DFT results

[PBEsol] lutetium tantalate in Cmmm: bulk modulus = 195 GPa
[revPBE+D3(BJ)-ATM] ScAsO4 in I-4: shear modulus (Hill average) = 5.88 GPa, Young's modulus (Hill average) = 14.80 GPa, elastic constant C11 = 22.15 GPa, elastic constant C12 = -3.00 GPa, elastic constant C13 = 8.57 GPa
[PBE] PrMn3C2 in P6/mmm, cell parameters taken from PrRu3C2: magnetic moment = 0.89 μB per atom
[r2SCAN] titanium tribromide, freestanding sheet, cell parameters taken from TiCl3: largest spin moment on one atom = 0.883 μB
[LDA] Al2PAs in P3m1: hole mass (harmonic mean over directions) = 0.321 m_e, shear modulus (Hill average) = 44.20 GPa, Young's modulus (Hill average) = 112.5 GPa, elastic constant C11 = 150.2 GPa, elastic constant C12 = 53.45 GPa
[LDA] VMoTe4 in P-6m2, on the lattice of TaMoTe4: magnetic moment = 0.10 μB per atom
[rev-vdW-DF2] lithium gallium telluride in R3m: volume = 25.3 Å³ per atom
[SevenNet-0 (machine-learned potential)] K2AuF4 in C2/m, started as P2/c: formation energy = -1.95 eV per atom
[PBEsol] Ta6MnCoC8 in C2/m: lattice constant a = 11.99 Å, lattice constant b = 4.399 Å, lattice constant c = 6.350 Å, density = 13.33 g/cm³, mean distance to the nearest neighbour = 1.871 Å, β of the conventional cell = 105.4 °
[PET-MAD-S 1.6 (machine-learned potential)] zincblende SiGe in F-43m (remark: without LO-TO splitting): highest zone-center phonon = 411 cm⁻¹; vs experiment: Si0.5Ge0.5 (diamond-type random alloy, Fd-3m): highest zone-centre phonon 490 cm⁻¹ (film, 300 K, Raman scattering)
[SevenNet-l3i5+D3(BJ) (machine-learned potential)] GaAlAs2 in Cm: volume = 22.9 Å³ per atom
[r2SCAN] NiFePBr, freestanding sheet (remark: doubtful): work function = 4.88 eV
[r2SCAN] HfNiGeSi in Pmn2_1, (010) biaxial strain, ε = +2.4%: density of states within about 0.2 eV of the Fermi level = 0.342 states/eV per atom
[optB88-vdW] PbMgS2 in R3m: formation energy = -1.03 eV per atom
[LDA] FeBNP in P-6m2 (remark: not the ground state): magnetic moment = 0.31 μB per atom
[r2SCAN] Sr2HfNbO6 in P4/mmm: volume = 13.6 Å³ per atom
[LDA] NbWS2Se2 in P-6m2, at a pressure of 2 GPa: density of states within about 0.2 eV of the Fermi level = 0.488 states/eV per atom
[PBE+D3(BJ)] Ti2Pt3SSe9 in P3m1: density = 7.754 g/cm³, mean distance to the nearest neighbour = 2.519 Å, lattice constant a = 3.665 Å, lattice constant c = 26.21 Å, mean distance from the Ti site to its 6 nearest neighbours = 2.558 Å
[HSE06] hexagonal cadmium selenide: calculated band gap = 1.24 eV; vs experiment: band gap 1.7 eV (bulk)
[HSE06] GeBiSbS4, freestanding sheet (remark: doubtful): electron affinity = 6.05 eV
[r2SCAN] Ga2Cu in P4/mmm (remark: doubtful): mean Fermi velocity = 11.35 10⁵ m/s
[rev-vdW-DF2] InBNP in Pmm2: volume = 18.0 Å³ per atom
[TPSS] Cr4ZnSiC2 in P-6m2 (remark: doubtful: it includes the strain energy of another functional's geometry): formation energy = -0.11 eV per atom
[PBEsol] boron suboxide in R-3m, under uniaxial strain of -0.8% in the [1-100] direction: electron effective mass = 0.33 electron masses
[r2SCAN] Rb2Mn6O7 in P4_2/mnm: largest spin moment on one atom = 4.460 μB
[GFN1-xTB (tight binding)] TiGeSi4N8 in F-43m (remark: doubtful): electron effective mass = 6.49 electron masses
[r2SCAN] spinel AlV2O4 in Fd-3m, starting from the Fd-3m phase: density of states within about 0.4 eV of the Fermi level = 0.433 states/eV per atom, spin polarisation near the Fermi level = 99.48 %, largest spin moment on one atom = 2.247 μB
[rSCAN] Ga2PI in R3m: calculated band gap = 0.65 eV
[PBEsol] Li2TaAsO6 in R-3: hole mass (harmonic mean over directions) = 2.214 m_e, shear modulus (Hill average) = 115.6 GPa, Young's modulus (Hill average) = 283.4 GPa, elastic constant C11 = 311.2 GPa, elastic constant C12 = 57.53 GPa
[vdW-DF2] Ru2IrNi in P-6m2: volume = 14.5 Å³ per atom
[PBE] CuZnO2 in P3m1: formation energy = -0.90 eV per atom
[PBEsol] Pb2STe in C2/m, under uniaxial strain of +1.5% in the [001] direction: lattice constant a = 7.467 Å, lattice constant b = 13.18 Å, lattice constant c = 7.659 Å, density = 8.053 g/cm³, mean distance to the nearest neighbour = 2.989 Å, shortest distance from S to its first shell of neighbours = 2.910 Å